compound & space group & case & theory & remark & result & expt. \\
\hline
Sc4InN5 & C2/m & - & SevenNet-l3i5+D3(BJ) (machine-learned potential) & - & formation energy from the elements -1.66 eV/atom & - \\
monoclinic HfGeO$_{4}$ & C2/m, no. 12 & - & DFT (PBEsol) & - & electron band mass 0.48 m0 & - \\
Cr4GaTlC2 & P-6m2 & - & DFT (PBEsol) & - & density of states within about 0.2 eV of the Fermi energy 1.006 states/eV per atom & - \\
trigonal Ge$_{2}$Sc$_{2}$Te$_{5}$ & P$\bar{3}$m1, no. 164 & - & hybrid DFT (HSE06) & - & calculated band-gap energy 1.11 eV & - \\
monoclinic In$_{2}$Ga$_{2}$AsPSb$_{2}$ & Pm, no. 6 & - & PET-OMat-S+D3(BJ) (machine-learned potential) & - & modulus of rigidity (Hill average) 25.16 GPa; polycrystalline Young's modulus (Hill) 65.07 GPa; Poisson's ratio from the Hill-averaged bulk and shear moduli 0.293; H$_{V}$ (empirical estimate) 3.799 GPa; longitudinal sound speed in the polycrystalline material 4.015 km s⁻¹; transverse sound velocity v$_{t}$ of the polycrystalline aggregate 2.172 km s⁻¹ & - \\
orthorhombic NaLiCr$_{2}$F$_{8}$ & Immm, no. 71 & +0.8% (100) biaxial strain & revPBE & - & calculated band-gap energy 1.53 eV & - \\
rhombohedral Li$_{8}$PbO$_{6}$ & R$\bar{3}$, no. 148 & +1.6% axial strain in the [0001] direction & DFT (PBE) & - & electron band mass 0.67 m0 & - \\
MgZnO2 & C2/m & at 5 GPa & DFT (r2SCAN) & - & cell parameter a 9.856 Å; cell length b 2.972 Å; c-axis lattice parameter 5.137 Å; ρ 5.455 g/cm³; mean NN distance 2.090 Å; min. Zn–1NN distance 2.107 Å & - \\
orthorhombic KScHf$_{2}$O$_{6}$ & Amm2, no. 38 & - & DFT (PBEsol) & - & formation energy from the elements -3.22 eV/atom & - \\
tetragonal ordered GaAs$_{0.2}$Sb$_{0.8}$ & P4/mmm, no. 123 & - & PET-OMAD-S (machine-learned potential) & - & volume per atom 21.8 A^3/atom & - \\
orthorhombic ordered Mo$_{0.75}$W$_{0.25}$S$_{2}$ & Imm2, no. 44 & +0.5% axial strain in the [100] direction & PBE+D3(BJ) & - & cell parameter a 3.166 Å; cell length b 24.15 Å; c-axis lattice parameter 5.450 Å; ρ 5.805 g/cm³; mean NN distance 2.399 Å; min. W–1NN distance 2.398 Å & - \\
orthorhombic MgZn$_{2}$O$_{3}$ & Imm2, no. 44 & - & DFT (PBE) & doubtful & directionally averaged hole effective mass (harmonic mean) 0.662 m0 & - \\
cubic BaTiO3 & Pm-3m & +1% uniaxial strain along [110], other dimensions held & vdW-DF-cx & - & E(ε) − E(0) 1.312 meV atom⁻¹; uniaxial stress σ (positive in tension) 3.330 GPa & - \\
SiC7 & P-43m & - & GFN1-xTB (tight binding) & - & electron band mass 0.51 m0 & - \\
inverse perovskite Ba$_{3}$PbO & - & -2.4% (001) biaxial strain & MACE-MPA-0 (machine-learned potential) & - & volume per atom 32.9 A^3/atom & unstrained Ba3PbO (Pm-3m): volume = 32.54 Å³/atom (diffraction) \\
In2SSeTe & - & 2D form & DFT (PBE) & - & density of states within about 0.2 eV of the Fermi energy 0.231 states/eV per atom & - \\